First-principles data

crystal & space group & case & functional & result & experiment \\
\hline
LuInGa2O6 & P-1 & - & r2SCAN, averaged at 300 K & mean hole mass 4.71 mₑ & - \\
Li₂Pb₂O₅ & C2/m, monoclinic & - & DFT (r2SCAN) & energy of formation -1.30 eV per atom & - \\
Hg₂WO₄ (mercury(I) tungstate) & C2/c, monoclinic & - & r2SCAN+rVV10 & hole mass in the heaviest direction 4.19 mₑ; holes' distance to the next band at their edge 0.90 eV; electrons' least distance to the next band, among the states near their edge 0.39 eV; holes' least distance to the next band, among the states near their edge 0.70 eV; distance from the electrons' edge to the other spin's 0.00 eV; distance from the holes' edge to the other spin's 0.00 eV & - \\
BaMn₂Bi₂ & P-3m1, trigonal & - & DFT (r2SCAN) & largest atomic moment 4.37 μB; magnetisation 0.00 T; lead of parallel spins over the best other order -173 meV per magnetic atom & BaMn2Bi2 (ThCr2Si2-type, I4/mmm): ordered moment = 3.83 μB (single crystal, for Mn, 4 K, single-crystal neutron diffraction) \\
NiAs2 & Fm-3m & - & DFT (PBEsol) & calculated band gap 0.00 eV & NiAs2 (β, rammelsbergite, marcasite type, Pnnm): band gap = 0.05 eV (ceramic, thermal gap, approximate, from data at 400-500 K, resistivity vs temperature) \\
Sc2MgIn & Fm-3m & - & PBEsol, Reuss's bound at 300 K & Reuss bulk modulus at 300 K by PBEsol 62.3 GPa & - \\
wurtzite GaSb & P63mc & - & HSE06+D3 & volume 27.6 Å³ per atom & - \\
CoGa10 & P4/mmm & - & r2SCAN, from the Fermi surface & mean plasma frequency 7.13 eV & - \\
CsCrSbO₆ & P2₁/m, monoclinic & - & hybrid DFT (HSE06) & calculated least direct gap 3.55 eV & - \\
SrPtZn & Pnma, orthorhombic & - & r2SCAN+rVV10, from the optical spectrum & plasma energy of the free electrons 4.23 eV & - \\
Sr5Cu6ThO12 & C2/m & - & DFT (r2SCAN) & energy of formation -2.09 eV per atom & - \\
Li6CaCd2O6 & R-3 & - & DFT (r2SCAN) & density-of-states mass of the electrons 0.48 mₑ; electron mass in the lightest direction 0.48 mₑ; electron mass in the heaviest direction 0.52 mₑ; electrons' distance to the next band at their edge 3.47 eV; density-of-states mass of the holes 8.88 mₑ; hole mass in the lightest direction 2.10 mₑ & - \\
KMgHF2 & Pmma & - & r2SCAN+rVV10 & volume 12.5 Å³ per atom & - \\
cubic BZO & Pm-3m, cubic & - & DFT (r2SCAN) & density 6.18 g/cm³; energy above competing phases -52 meV/atom; cohesive energy 6.85 eV/atom & density = 6.232 g/cm³ (perovskite type, X-ray cell volume) \\
Rb₂AgAs & Cmcm, orthorhombic & - & r2SCAN+rVV10 & energy of formation -0.46 eV per atom & - \\
BiSCl (bismuth sulfide chloride) & Pmmn, orthorhombic & - & HSE06+D3 & calculated least direct gap 2.63 eV; density 5.74 g/cm³; energy above competing phases 68 meV/atom & BiSCl (Pnma): band gap = 1.9 eV (powder), density = 6.04 g/cm³ (298 K, X-ray) \\
BeSiP₂ & P-4m2, tetragonal & - & DFT (r2SCAN) & calculated band gap 1.21 eV & - \\
PbC₄O₄ (lead(II) squarate) & C2/m, monoclinic & - & DFT (r2SCAN) & density 3.96 g/cm³; energy above competing phases 393 meV/atom; cohesive energy 5.62 eV/atom & - \\
Li₄CeSi₂ & R-3m, rhombohedral & temperature: 300, doping: 20 & a constant relaxation time in r2SCAN with spin-orbit coupling & Seebeck coefficient with 10²⁰ electrons per cm³ at 300 K from the bands alone -395 μV/K; Seebeck coefficient with 10²⁰ holes per cm³ at 300 K from the bands alone 245 μV/K & - \\
LiPd₂H₂ & I4/mmm, tetragonal & spin-unpolarized & DFT (r2SCAN) & energy of formation -0.18 eV per atom & - \\
TlAcSnCl₆ & P3, trigonal & - & r2SCAN+rVV10 & energy of formation -2.00 eV per atom & - \\
BaMg₂Pb₂ & P4/nmm, tetragonal & - & DFT (r2SCAN) & width of the hyperbolic range of photon energy 0.83 eV; chroma C* 8; lightness L* 77; redness a* -4; yellowness b* -6; least plasma energy over polarisations 0.73 eV & - \\
Ca₂Ag₂Sn₂Te₅ & P-3m1, trigonal & gap: HSE06, wavelength: 589, thickness: 500 & r2SCAN+rVV10 with independent particles and HSE06's gap, where absorption reaches 1 per μm & photon energy at which absorption reaches 1 per μm 1.38 eV & - \\
CsK₄Bi₂ & R-3m, rhombohedral & - & r2SCAN+rVV10 & frequency of ²⁰⁹Bi's highest NQR line 180.41 MHz & - \\